First-principles data

cubic SrAu4Sn [F-43m]
functional: PBEsol
longitudinal wave velocity of the polycrystalline aggregate: 3.228 km/s
transverse sound velocity vt of the polycrystalline aggregate: 1.423 km/s
Debye temperature ΘD from the average sound velocity: 173.9 K

rhombohedral Cu6Sn [R-3m]
functional: PBEsol
electronic density of states near the Fermi level (within about 0.2 eV): 0.293 states/eV per atom

orthorhombic Ru6Al5Ge [Cmmm]
functional: mBEEF
remark: doubtful: it includes the strain energy of another functional's geometry
E_f: -0.8 eV per atom

tetragonal Mn2Ag [I4/mmm]
functional: r2SCAN+SOC
remark: not the ground state
electronic density of states near the Fermi level (within about 0.2 eV): 0.847 states/eV per atom
highest spin moment of any atom: 3.754 Bohr magnetons
maximum absolute m_orb over all atomic sites: 0.005 Bohr magnetons

trigonal Sr2In6Cd [P-3m1]
functional: MACE-MPA-0 (machine-learned potential)
remark: without LO-TO splitting
highest-frequency Γ mode without LO–TO splitting: 128 cm^-1

tetragonal potassium trichlorocuprate(I) [I4/mmm]
functional: WC
calculated min. direct gap: 2.018 eV

triclinic C14H4Te12 [P-1], at 3 GPa
functional: LDA
electronic density of states near the Fermi level (within about 0.4 eV): 0.117 states/eV per atom

rhombohedral Co3Ni3In2 [R3m]
functional: r2SCAN
average volume per atom: 13 A^3/atom

tetragonal barium magnesium tungstate [I4/mmm]
functional: PET-OMAD-S (machine-learned potential)
average volume per atom: 13 A^3/atom
lab value: Ba2MgWO6 (Fm-3m): volume = 13.35 Å³/atom (diffraction)

hexagonal Zr6IrSb2 [P-62m], -2.4% biaxial strain in the (0001) plane
functional: MACE-MPA-0 (machine-learned potential)
strain energy: 15.68 meV atom⁻¹
mean in-plane stress (negative in compression): -4.915 GPa

orthorhombic Cd2PtSn [Cmc2_1], +0.5% uniaxial strain along [001]
functional: PET-OMat-S (machine-learned potential)
average volume per atom: 22 A^3/atom

monoclinic C8H10 [P2_1/c], at 3 GPa
functional: rVV10
remark: doubtful
directionally averaged hole effective mass (harmonic mean): 3.538 m_0

triclinic C24H12Cl6 [P-1]
functional: HSE06+D3(BJ)
calculated E_gap: 2.1 eV

triclinic C4H16B5NO11 [P1], +0.75% biaxial strain in the (001) plane
functional: rVV10
remark: doubtful: the cell isn't fully relaxed
directionally averaged hole effective mass (harmonic mean): 8.182 m_0
strain energy: 0.151 meV atom⁻¹
mean in-plane stress (negative in compression): 0.316 GPa

hexagonal MnMoP2 [P6_3/mmc]
functional: PET-OMat-S (machine-learned potential)
C44: 170.4 GPa
VRH Poisson's ratio: 0.235
longitudinal wave velocity of the polycrystalline aggregate: 6.904 km/s
transverse sound velocity vt of the polycrystalline aggregate: 4.065 km/s
Debye temperature ΘD from the average sound velocity: 562.6 K

monoclinic Ga2Al2N3Sb [Cm]
functional: LDA
electronic density of states near the Fermi level (within about 0.2 eV): 0.175 states/eV per atom

NaPbSeF [P4/nmm]
functional: PET-MAD-S 1.6 (machine-learned potential)
lowest zone-center optical phonon frequency (negative if imaginary): -35.01 cm^-1

TiCoCu [I4mm], +2.4% biaxial strain in the (001) plane, other dimensions held
functional: r2SCAN-L
electronic density of states near the Fermi level (within about 0.2 eV): 0.724 states/eV per atom
mean Fermi velocity ⟨vF⟩: 2.281 10⁵ m/s
electron spin polarization in an energy window around EF: -43.14 %
highest spin moment of any atom: 0.907 Bohr magnetons

Cu2CdSiS2Te2 [C2]
functional: r2SCAN
length of lattice vector a: 12.28 Å
b-axis lattice constant: 5.809 Å
c lattice constant: 5.794 Å
volumetric mass density: 5.243 g/cm³
mean distance to the closest neighbouring atom: 2.346 Å
angle between the a and c axes of the conventional cell: 115.9 deg

orthorhombic Mn3Pt4Ni4 [Immm], -1.5% biaxial strain in the (001) plane
functional: PBEsol
remark: not the ground state
d_max from Mn to its first coordination shell: 2.830 Å
εzz (z normal to the (001) plane): 1.222 %

triclinic C6H12N2PdS4 [P-1], -2% biaxial strain in the (100) plane
functional: optB88-vdW
calculated E_gap: 2.1 eV

hexagonal Ge3Sn2C3 [P-6m2]
functional: r2SCAN+rVV10
E_f: 1.8 eV per atom

hexagonal Nb3TiSi2Sn2 [P-6m2]
functional: PBEsol
longitudinal wave velocity of the polycrystalline aggregate: 5.447 km/s
transverse sound velocity vt of the polycrystalline aggregate: 2.822 km/s
Debye temperature ΘD from the average sound velocity: 355.1 K

TlInB2O6 [R-3], -1% biaxial strain in the (11-20) plane
functional: r2SCAN
average volume per atom: 11 A^3/atom

tetragonal Mn8Co10NiPd [I4/mmm], +2.4% biaxial strain in the (001) plane
functional: PBEsol
length of lattice vector a: 4.047 Å
c lattice constant: 27.77 Å
volumetric mass density: 8.717 g/cm³
mean distance to the closest neighbouring atom: 2.433 Å
minimum distance from Ni to its nearest neighbors: 2.533 Å
d_max from Ni to its first coordination shell: 2.862 Å

hexagonal LaNbB4 [P6/mmm]
functional: HSE06
calculated E_gap: 0.0 eV

orthorhombic InGa5Sb3As3 [Pmm2]
functional: LDA
E_f: -0.2 eV per atom

1T-titanium diselenide, +1.5% uniaxial strain along [1-100], other dimensions held
functional: MS2
589 nm reflectivity: 39.56 %
589 nm refractive index: 2.060
optical constant k at λ = 589 nm: 2.066
193 nm refractive index: 1.002
optical constant k at λ = 193 nm: 1.556
lab value: unstrained TiSe2 (P-3m1): refractive index = 5.92

monoclinic Hg2GaBi5 [Cm]
functional: r2SCAN
remark: doubtful: it relaxed to a cell whose proportions differ from the given one's by over 8%
electronic density of states near the Fermi level (within about 0.2 eV): 0.405 states/eV per atom

C5RuSe5 [C2/c]
functional: rVV10
directionally averaged hole effective mass (harmonic mean): 1.030 m_0

rocksalt hafnium monocarbide [Fm-3m]
functional: PET-OMat-S (machine-learned potential)
remark: without LO-TO splitting
highest-frequency Γ mode without LO–TO splitting: 365 cm^-1

trigonal YGaN2 [P3m1]
functional: PET-OMAD-S (machine-learned potential)
average volume per atom: 15 A^3/atom